DFT results

compound & symmetry & system & method & remark & result & measured \\
\hline
W$_{2}$CoNi & P4/mmm & - & WC & not the ground state; doubtful & mean Fermi velocity 2.766 10⁵ m/s & - \\
AgIn$_{2}$N & P4/mmm & - & DFT (PBEsol) & doubtful & mean Fermi velocity 4.083 10⁵ m/s & - \\
AuIn & Cmmm & - & DFT (PBEsol) & doubtful & mean Fermi velocity 9.790 10⁵ m/s & - \\
MnTe & P6$_{3}$/mmc & +1% biaxial strain in the (11-20) plane & WC & - & mean Fermi velocity 3.313 10⁵ m/s; largest spin moment on one atom 3.799 μB & MnTe (P63/mmc): ordered moment = 4.62 μB (for Mn, at 2 K, by neutron diffraction, on a single crystal) \\
TaWCN & P3m1 & - & optB86b-vdW & doubtful & mean Fermi velocity 4.267 10⁵ m/s & - \\
TiMoN$_{2}$ & P-3m1 & on the lattice of HfMoN2 & WC & - & mean Fermi velocity 3.408 10⁵ m/s & - \\
Pt$_{3}$In & Pm-3m & on the lattice of Pt3Ag & RPBE & - & mean Fermi velocity 4.196 10⁵ m/s & - \\
HfTiN2 & P-6m2 & - & r2SCAN meta-GGA & doubtful & mean Fermi velocity 4.661 10⁵ m/s & - \\
MgPb & Pmma & +3% biaxial strain in the (001) plane & DFT (PBEsol) & doubtful & mean Fermi velocity 10.70 10⁵ m/s; energy relative to the unstrained cell 9.433 meV/atom & - \\
AuCu3-type YTl$_{3}$ & Pm-3m & - & DFT (PBEsol) & - & mean Fermi velocity 7.315 10⁵ m/s; shear modulus (Hill average) 20.83 GPa; Young's modulus (Hill average) 55.90 GPa; elastic constant C11 80.22 GPa; elastic constant C12 48.27 GPa; elastic constant C44 24.88 GPa & - \\
Ge$_{2}$Sn & I4/mmm & - & optB88-vdW & doubtful & mean Fermi velocity 10.52 10⁵ m/s & - \\
LaIn$_{3}$ & Pm-3m & - & WC & doubtful & mean Fermi velocity 5.826 10⁵ m/s & - \\
L12 Pt$_{3}$Ga & - & - & DFT (PBE) & - & mean Fermi velocity 3.577 10⁵ m/s & - \\
Zr$_{3}$Zn & Pmm2 & - & DFT (PBEsol) & doubtful & mean Fermi velocity 2.342 10⁵ m/s & - \\
Ge & P6$_{3}$/mmc & - & DFT (PBEsol) & doubtful & mean Fermi velocity 12.60 10⁵ m/s & - \\
Mg$_{2}$CdPb & F-43m & on the lattice of Li2CdPb & PBE+D3(BJ) & doubtful & mean Fermi velocity 8.852 10⁵ m/s & - \\
AgAuCuIn & P3m1 & - & DFT (PBEsol) & doubtful & mean Fermi velocity 10.27 10⁵ m/s & - \\
CoAgZn$_{2}$ & P4/mmm & - & PW91 & - & mean Fermi velocity 4.678 10⁵ m/s & - \\
hcp Rh & - & -0.5% uniaxial strain along [0001] & revPBE & doubtful & mean Fermi velocity 3.637 10⁵ m/s & - \\
NiGaZn$_{2}$ & P4/mmm & +1.5% biaxial strain in the (001) plane, other dimensions held & DFT (PBE) & doubtful & mean Fermi velocity 6.653 10⁵ m/s; energy relative to the unstrained cell 2.856 meV/atom & - \\
ZrHfSi$_{2}$ & Pmmm & on the lattice of ZrTiSi2 & r2SCAN meta-GGA & - & mean Fermi velocity 5.995 10⁵ m/s & - \\
Mo2RhPt & Pmm2 & - & RPBE & doubtful & mean Fermi velocity 4.186 10⁵ m/s & - \\
InTaO$_{2}$ & R-3m & at 15 GPa & DFT-LDA & doubtful & mean Fermi velocity 6.868 10⁵ m/s & - \\
Fe3Al & Fm-3m & at 12 GPa & DFT (PBEsol) & - & mean Fermi velocity 2.444 10⁵ m/s; largest spin moment on one atom 2.312 μB & Fe3Al (Fm-3m) at ambient pressure: ordered moment = 2.14 μB (for Fe, Fe I site) \\
AgCuO2 & C2/m & - & DFT (PBE) & - & mean Fermi velocity 1.939 10⁵ m/s & - \\
Ni$_{2}$NH & P-4m2 & at 16 GPa & BLYP & - & mean Fermi velocity 1.733 10⁵ m/s & - \\
PtCoO2 & R-3m & -4.5% uniaxial strain along [11-20] & DFT (PBEsol) & doubtful: two programs disagree under PBEsol & mean Fermi velocity 5.135 10⁵ m/s & - \\
α′-Ag$_{3}$In & Pm-3m & +1.6% biaxial strain in the (111) plane, other dimensions held & WC & - & mean Fermi velocity 11.58 10⁵ m/s & - \\
TaNbAsP & Imm2 & - & r2SCAN+rVV10 & - & mean Fermi velocity 3.510 10⁵ m/s & - \\
CuHf & Pm-3m & - & revPBE & - & mean Fermi velocity 3.053 10⁵ m/s; spin polarisation near the Fermi level 10.46 %; largest spin moment on one atom 0.288 μB & - \\
L12 TiPd$_{3}$ & - & - & DFT (PBE) & - & mean Fermi velocity 2.403 10⁵ m/s; shear modulus (Hill average) 87.50 GPa; Young's modulus (Hill average) 225.9 GPa; elastic constant C11 262.3 GPa; elastic constant C12 138.9 GPa; elastic constant C44 110.6 GPa & - \\
Ba-I & - & - & revPBE & doubtful & mean Fermi velocity 3.288 10⁵ m/s & - \\